Computed values

| Crystal | Symmetry | Case | Theory | Remark | Result | expt. |
|---|---|---|---|---|---|---|
| Ir2CoRuSi2 | P3m1 | - | PET-OMat-S (machine-learned potential) | without LO-TO splitting | highest zone-center phonon frequency 387 cm-1 | - |
| Pd-Au-Ag-Sn compound PdAuAgSn₂ | P3m1 | - | WC | - | density of states within about 0.2 eV of the Fermi level 0.317 states/eV per atom | - |
| lanthanum iron oxide LaFeO₃ | R-3c | spins up-down-up-down | WC | - | net magnetic moment 0.00 μB/atom | LaFeO3 (orthorhombic perovskite, Pnma): saturation moment per atom 0.0088 μB (single crystal, in a saturating field, weak ferromagnetic moment of canted antiferromagnet) |
| silver aluminum selenide AgAlSe₂ | P-4m2 | - | DD-RSH-CAM | - | computed band gap 2.09 eV | AgAlSe2 (I-42d): band gap 2.7 eV (powder, diffuse reflectance) |
| rutile O₂Sn | P4₂/mnm | - | DFT-LDA | doubtful: it includes the strain energy of another functional's geometry | formation energy -2.04 eV/atom | formation enthalpy -138.8 kcal/mol (rutile) |
| Ti-Rh compound TiRh₃ | P6₃/mmc | - | HSE06 hybrid DFT | - | density of states within about 0.2 eV of the Fermi level 0.551 states/eV per atom | - |
| TaRuCoPt | Pmmm | - | DFT (PBEsol) | - | formation energy -0.45 eV/atom | - |
| LiPt4PdSb | P4/mmm | - | optB86b-vdW | - | density of states within about 0.2 eV of the Fermi level 0.621 states/eV per atom | - |